r²SCAN run on Al1 Ga2 N3 (P-4m2), neutral gallium-site vacancy (VGa) (site 3 of 3), supercell size: 48 atoms finished: net spin magnetic moment per cell = 3 μ_B, largest on-site spin moment = 0.558 μ_B
r²SCAN run on Ca4Au2Ge (R-3m) finished: a-axis lattice constant = 5.067 Å, unit-cell parameter c = 25.14 Å, mass density = 5.585 g/cm³, average nearest-neighbor distance = 3.082 Å, shortest interatomic distance = 3.067 Å
PET-OMAD-S (machine-learned potential) run on Hf5 N4 Zr3 (Cm) finished: bulk modulus B_0 = 160 GPa
r2SCAN+rVV10 run on FeCo5Al6 (Cmmm), (010) surface, 12.0 Å film finished: density of states N(E) averaged over approximately E_F ± 0.2 eV = 0.474 states/eV per atom
r2SCAN+D3(BJ) run on Lu2Ge2O7 (C2/m), (110) surface, 10.7 Å film finished: theoretical band-gap energy = 4.21 eV
r²SCAN run on Na1 P2 S6 Sc1 (Fdd2), zirconium replacing scandium (ZrSc), 1 out of 4 finished: net spin magnetic moment per cell = 1 μ_B, largest on-site spin moment = 0.502 μ_B
PET-MAD-S 1.6 (machine-learned potential) run on Cu3 Pt5 (P1), neutral platinum-site vacancy (VPt) (site 4 of 5), 24-site supercell, μ_Cu at the Cu-rich limit finished: E_f = 1.08 eV
GGA-PBEsol run on Mg1 O6 W1 Zn2 (R3), neutral magnesium-site vacancy (VMg), 40 atoms per supercell, pure elements as reference finished: E_f = 8.19 eV
HSE run on orthorhombic cobalt diselenide, (010) surface plane, thickness t = 17.2 Å finished: density of states N(E) averaged over approximately E_F ± 0.2 eV = 0.363 states/eV per atom
HSE run on lanthanum diselenide (Pma2), iodine replacing selenium (ISe) (site 1 of 4), 1 out of 16 finished: theoretical maximum bandgap in the neighbourhood of the Fermi energy = 0.544 eV, theoretical occupied-unoccupied gap = 0.000 eV [measured: LaSe2 (P21/c): band gap = 1.06 eV (film, optical transmission)]
r2SCAN+SOC run on Hf2 Ru1 Ta1 (P4/mmm), zirconium replacing hafnium (ZrHf), 1 out of 16 (remark: doubtful: it includes the strain energy of another functional's geometry) finished: ΔE_sub = 0.15 eV
HSEsol run on Mg1 Pd6 W1 (P4/mmm), neutral palladium antisite on the tungsten site (PdW), supercell size: 32 atoms finished: density of states N(E) averaged over approximately E_F ± 0.4 eV = 0.367 states/eV per atom
SevenNet-0 (machine-learned potential) run on Ta2WMoP4 (P-6m2) finished: formation enthalpy = -0.71 eV/atom
GGA-PBEsol run on Ba1 Pt1 Zn3 (Cmc21), (110) surface plane, thickness t = 8.1 Å (remark: doubtful) finished: density of states N(E) averaged over approximately E_F ± 0.2 eV = 0.372 states/eV per atom
SCAN+rVV10 run on Nb3 W1 (R-3m), (0001) surface plane, thickness t = 5.6 Å (remark: doubtful: it includes the strain energy of another functional's geometry) finished: surface energy = 3.00 J/m^2
GGA-PBEsol run on Ca2Cu4PtGe3 (C222) finished: density of states N(E) averaged over approximately E_F ± 0.4 eV = 0.396 states/eV per atom
HSE run on fluorite calcium fluoride, (311) surface plane, thickness t = 8.2 Å finished: average nearest-neighbor distance = 2.215 Å, film thickness measured between the outermost atomic centers = 7.293 Å, shortest interatomic distance = 2.112 Å
r2SCAN+SOC run on Al2 Hf1 Ti3 (P-3m1), zirconium replacing titanium (ZrTi) (14-fold site), 16.7% Zr doping finished: density of states N(E) averaged over approximately E_F ± 0.4 eV = 0.899 states/eV per atom
r2SCAN-L run on Ge7 Ta10 (P-31m), (10-10) surface plane, thickness t = 13.4 Å finished: workfunction = 4.62 eV
HSEsol run on tetragonal rutile vanadium dioxide, (101) surface plane, thickness t = 7.2 Å finished: magnetic moment per atom = 0.33 μ_B/atom
HSE run on Ag1 Bi2 O6 Pt1 (R3), phosphorus replacing oxygen (PO) (4-fold site), 1 out of 18 (remark: doubtful: it includes the strain energy of another functional's geometry) finished: ΔE_sub = 1.78 eV
HSE run on Ir4 Mg3 Zr1 (Im-3m), neutral magnesium-site vacancy (VMg), 32 atoms per supercell, pure elements as reference (remark: doubtful: it includes the strain energy of another functional's geometry) finished: E_f = 4.06 eV
GGA-PBEsol run on N2 W1 Zr1 (P-6), hafnium replacing zirconium (HfZr) (3-fold site), 11.1% Hf doping finished: density of states N(E) averaged over approximately E_F ± 0.4 eV = 0.161 states/eV per atom
r²SCAN run on Cu1 K2 Nb1 Se4 (Fddd), (010) surface plane, thickness t = 16.7 Å finished: surface energy = 0.24 J/m^2
HSE run on Mg3IrAu2 (P4/mmm) finished: density of states N(E) averaged over approximately E_F ± 0.4 eV = 0.231 states/eV per atom
r²SCAN run on Au4Cu3Ga (Fmmm) (remark: doubtful: the k-mesh, or the interpolation on it, may be too coarse) finished: a-axis lattice constant = 6.039 Å, b lattice parameter = 5.997 Å, unit-cell parameter c = 13.23 Å
revTPSS run on Be1 Cd3 Mg2 Te6 (P3m1), antimony replacing tellurium (SbTe) (site 3 of 6), 16.7% Sb doping finished: theoretical occupied-unoccupied gap = 0.000 eV
r2SCAN+SOC run on Ag2 Ca1 Cu9 (C2/m), neutral silver antisite on the copper site (AgCu) (site 1 of 3), 36 atoms per supercell, pure elements as reference (remark: doubtful: it includes the strain energy of another functional's geometry) finished: E_f = 0.42 eV
SCAN+rVV10 run on stannite copper cadmium germanium selenide (I-42m), ruthenium replacing cadmium (RuCd), 1 out of 4 (remark: doubtful: it includes the strain energy of another functional's geometry) finished: ΔE_sub = 2.35 eV
PET-OMat-S+D3(BJ) (machine-learned potential) run on Ge1 Pt1 S1 (Pca21) finished: volume per atom = 16.9 A^3/atom
MS1 run on Rb (I4/mmm), (001) surface, 21.3 Å film finished: workfunction = 2.04 eV [measured: Rb (A2 (bcc), Im-3m): work function = 2.13 eV (thermionic emission)]
HSE run on Al1 Ga1 Nb1 Ti1 (Pmmm), zirconium replacing titanium (ZrTi), 1 out of 8 finished: ΔE_sub = 0.23 eV